Computed values

With r2SCAN meta-GGA, we obtain for GeSiSn in P3m1 a mean atomic volume of 25.7 Å³/atom.
With MACE-MPA-0 (machine-learned potential), we obtain for HfPbSi2O8 in I-4m2 (remark: without LO-TO splitting) a top zone-centre optical mode of 918 cm^-1.
Experimentally, TiO2 (anatase, I41/amd) has an electron mass of 1 m_e (single crystal). With GFN1-xTB (tight binding), we obtain for titanium(IV) oxide in P3₂21 a CBM effective mass of 2.01 m_0.
Calculations on C₄PdPtRb₄ in P3̄m1 (ε_biax = +3% in the (0001) plane) with DFT (PBEsol) (remark: without LO-TO splitting) yield a top zone-centre optical mode of 1819 cm^-1.
Calculations on Zn2HfSnO6 in R3 (+1.6% biaxial strain in the (11-20) plane) with DFT (PBEsol) yield a mean atomic volume of 11.6 Å³/atom.
Calculations on C₂HfSi in P3m1 (ε_biax = -3% in the (0001) plane) with PET-MAD-S 1.6 (machine-learned potential) yield a mean atomic volume of 12.5 Å³/atom.
In the lab, InN (F-43m) shows a highest zone-centre phonon of 457 cm⁻¹ (film, Raman scattering). With PET-OMAD-S (machine-learned potential), we obtain for indium mononitride (+0.75% shear, axes [112̄0] and [0001]) (remark: without LO-TO splitting) a top zone-centre optical mode of 554 cm^-1.
With PET-MAD-S 1.6 (machine-learned potential), we obtain for AsO₇SbSi in P6₃ (ε_biax = +0.8% in the (112̄0) plane) a mean atomic volume of 13.9 Å³/atom.